DFT results

MoTaC2 (P63/mmc) | r2SCAN meta-GGA | resistivity at 300 K: 40 μΩ cm
LaGe (Pnma, no. 62) | r2SCAN meta-GGA | resistivity at 300 K: 82 μΩ cm [expt.: resistivity 67 μΩ cm (298 K)]
YPd₂Sn (Fm3̄m, no. 225), at 5 GPa | DFT (PBEsol) | resistivity at 300 K: 74 μΩ cm [expt.: YPd2Sn (Fm-3m) at ambient pressure: resistivity 70.45 μΩ cm (polycrystal, 300 K, ac van der Pauw four-probe)]
Zr3Ti3Ge2Si (P-62m) | DFT (PBEsol) | resistivity at 300 K: 43 μΩ cm
Hf₂AlC (R3̄m, no. 166) | r2SCAN meta-GGA | resistivity at 300 K: 17 μΩ cm
Nb₂PtSi₂ (Immm, no. 71) | r2SCAN meta-GGA | resistivity at 300 K: 27 μΩ cm
Rh₃Sn (Pm3̄m, no. 221) | r2SCAN meta-GGA | resistivity at 300 K: 22 μΩ cm
ScAuIn₅ (P4/mmm, no. 123) | r2SCAN meta-GGA | resistivity at 300 K: 30 μΩ cm